titanium disulphide, 2D form
functional: GFN1-xTB (tight binding)
remark: without LO-TO splitting
highest Γ-point phonon frequency: 307 1/cm

Mg3PAs [Pmm2]
functional: LDA
formation energy per atom: -0.56 eV per atom

rutile SnO2 [P42/mnm]
functional: MS2
mean atomic volume: 12.1 Å³ per atom
lab value: volume = 11.91 Å³/atom (diffraction)

MnFe6Co [P4/mmm], -1.5% biaxial strain in the (001) plane, other dimensions held
functional: PBE
magnetic moment: 2.00 Bohr magnetons per atom

BaAl2HfO6 [P4/mmm], at 7.5 GPa
functional: revTPSS
mean atomic volume: 10.1 Å³ per atom

tetragonal AuCs2F4 [I4/mmm]
functional: PBE
crystal density: 5.473 g cm⁻³
mean nearest-neighbor separation: 2.458 angstrom
lattice parameter a: 4.796 angstrom
lattice constant c: 14.21 angstrom
average of the 6 shortest interatomic distances from the Au site: 2.307 angstrom

CdSnO2 [P4/nmm], at 1.5 GPa
functional: r2SCAN+rVV10
harmonic average of the effective mass of holes over crystal directions: 0.601 m_0

monoclinic Cl2CrH12IP4 [C2/m]
functional: PBEsol
magnetic moment: 0.15 Bohr magnetons per atom

Ca2HfSnO6 [Fm-3m], at 4.5 GPa
functional: HSE06@PBE
theoretical min. direct gap: 5.625 eV

monoclinic C3Hf8N3 [C2/m]
functional: PBEsol
mean atomic volume: 13.4 Å³ per atom

monoclinic ordered SnS1.25Se0.75 [Cm], (001) in-plane biaxial strain of -1.5%, no out-of-plane cell relaxation
functional: PBEsol
mean nearest-neighbor separation: 2.598 angstrom
shortest Sn nearest-neighbour distance: 2.565 angstrom
d_max from Sn to its first coordination shell: 2.693 angstrom

rhombohedral Pb3Si [R3m]
functional: PBE
remark: without LO-TO splitting
highest Γ-point phonon frequency: 250 1/cm

lonsdaleite-type elemental tin
functional: GFN1-xTB (tight binding)
Hill-averaged shear modulus GH: 20.73 GPa
Young's modulus E in the Hill approximation: 55.55 GPa
C11: 88.09 GPa
C12: 46.43 GPa
C13: 39.28 GPa
C33: 94.28 GPa
lab value: Sn (I41/amd): Young's modulus = 55 GPa (polycrystal, rolled); Sn (tetragonal, I41/amd): shear modulus = 18.4 GPa

orthorhombic ordered Mg0.375Zn0.625O [Imm2], -0.75% (010) biaxial strain
functional: LDA
harmonic average of the effective mass of holes over crystal directions: 0.792 m_0

Ga2InPAs2 [I-4m2]
functional: GFN1-xTB (tight binding)
Hill-averaged shear modulus GH: 26.76 GPa
Young's modulus E in the Hill approximation: 70.38 GPa
C11: 107.0 GPa
C12: 32.04 GPa
C13: 50.20 GPa
C33: 91.97 GPa

BrINbO, 2D form
functional: PBEsol
E_vac − E_VBM: 5.22 eV